Calculated properties

rhombohedral rubidium tin tribromide [R3c] / r²SCAN+rVV10 / net magnetization: 0.00 Bohr magnetons per atom
rhombohedral Sr$_{3}$Ge$_{2}$O$_{4}$Te$_{3}$ [R3m] / DD-r²SCANH with spin-orbit coupling / minimum direct energy gap less the fundamental gap with the dielectric-dependent hybrid DD-r²SCANH: 0.00 eV
OH3F [R3m] / DFT (PBE) / E$_{form}$: -1.30 eV per atom
monoclinic Na$_{3}$ScThO$_{5}$ [Cm] / DFT (r2SCAN) / crystal density: 5.29 g/cm³ / energy above the convex hull of competing phases: 79 meV atom⁻¹ / E$_{coh}$ per atom: 5.60 eV per atom
monoclinic Be$_{2}$MnI$_{6}$ [C2/m] / r²SCAN+U+rVV10 / theoretical smallest direct gap: 2.44 eV
monoclinic Ni$_{9}$Bi [C2/m] / DFT (r2SCAN) / crystal density: 9.58 g/cm³ / energy above the convex hull of competing phases: 28 meV atom⁻¹ / E$_{coh}$ per atom: 4.39 eV per atom / total DOS at the Fermi energy: 1.06 per eV per atom
tetragonal lithium zinc chloride [I-4] / r²SCANh / net magnetization: 0.00 Bohr magnetons per atom
orthorhombic Rb$_{2}$PtTe$_{2}$ [Immm] / hybrid DFT (HSE06) / theoretical electronic band gap: 1.71 eV
monoclinic Na$_{2}$FeO$_{3}$ [C2] / hybrid DFT (HSE06) / E$_{form}$: -1.48 eV per atom
orthorhombic AgZnPS$_{4}$ [Pna2$_{1}$] / DFT (r2SCAN) / theoretical smallest direct gap: 2.72 eV [lab value: optical gap 2.76 eV (at an unstated temperature)]
trigonal nitrogen(IV) oxide [P3$_{1}$] / r²SCAN+D4 / net magnetization: 0.00 Bohr magnetons per atom
orthorhombic Fe$_{5}$CoP$_{3}$ [Amm2] / DFT (r2SCAN) / net magnetization: 0.94 Bohr magnetons per atom
triclinic Na$_{4}$CoO$_{4}$ [P-1] / DFT (r2SCAN) / net magnetization: 0.00 Bohr magnetons per atom
cubic Rb$_{2}$LiAlF$_{6}$ [Fm-3m] / PBE0 / theoretical smallest direct gap: 10.53 eV / crystal density: 3.93 g/cm³ / energy above the convex hull of competing phases: 25 meV atom⁻¹
Tl2MnF6 [P-3m1] / DFT (PBE) / crystal density: 6.18 g/cm³ / energy above the convex hull of competing phases: 8 meV atom⁻¹ / E$_{coh}$ per atom: 3.87 eV per atom
SrZn2N2 [P-3m1] / AFQMC on cohesion (with the RPA's size correction) / AFQMC atomization energy per atom: 3.26 eV per atom / relative correlation contribution to the cohesive energy: 60 %
hexagonal Ba$_{3}$SnSe$_{3}$Cl$_{2}$ [P6$_{3}$/mcm] / r²SCAN+rVV10 / E$_{form}$: -2.13 eV per atom
orthorhombic NaCdSb [Pnma] / r²SCAN+rVV10 / E$_{form}$: -0.42 eV per atom
tetragonal CdIn$_{2}$SnSe$_{4}$ [I-42m] / hybrid DFT (HSE06) / theoretical electronic band gap: 0.25 eV
trigonal NaSrLaH$_{6}$ [P3] / hybrid DFT (HSE06) / theoretical electronic band gap: 4.03 eV
orthorhombic CsMnScTe$_{3}$ [Cmcm] / DFT (r2SCAN) / net magnetization: 0.00 Bohr magnetons per atom
tetragonal Cs$_{5}$Co$_{2}$F$_{12}$ [P4/m] / r²SCAN+U / E$_{form}$: -2.62 eV per atom
tetragonal CaBiO$_{2}$Cl [I4mm] / DFT (r2SCAN) / net magnetization: 0.00 Bohr magnetons per atom
monoclinic trititanium tetranitride [C2/m] / DFT (r2SCAN) / atomic volume: 10.6 Å³ per atom
triclinic NH$_{2}$S$_{2}$Cl$_{3}$ [P1] / r²SCAN+D4 / crystal density: 1.83 g/cm³ / energy above the convex hull of competing phases: 219 meV atom⁻¹
tetragonal CsInO$_{2}$ [I-42d] / hybrid DFT (HSE06) / theoretical smallest direct gap: 3.41 eV
ScTa2N3 [P63/mmc] / DFT (r2SCAN) / net magnetization: 0.00 Bohr magnetons per atom
orthorhombic LaSbN$_{2}$ [P2$_{1}$2$_{1}$2$_{1}$] / diffusion Monte Carlo on cohesion (with LDA's fixed nodes) / cohesive energy E$_{coh}$ from diffusion quantum Monte Carlo: 4.86 eV per atom
BaSb2O4 [C2/c] / DFT (r2SCAN) / atomic volume: 18.6 Å³ per atom
monoclinic K$_{3}$TaMn$_{2}$As$_{4}$ [Cm] / r²SCAN+rVV10 / theoretical smallest direct gap: 0.54 eV
tetragonal HgAl$_{2}$S$_{4}$ [I-4] / DFT (r2SCAN) / atomic volume: 22.8 Å³ per atom [lab value: volume 22.07 Å³/atom (diffraction)]
monoclinic CdGe$_{2}$O$_{5}$ [C2/c] / DFT (r2SCAN) / crystal density: 6.20 g/cm³ / energy above the convex hull of competing phases: 5 meV atom⁻¹ / E$_{coh}$ per atom: 4.58 eV per atom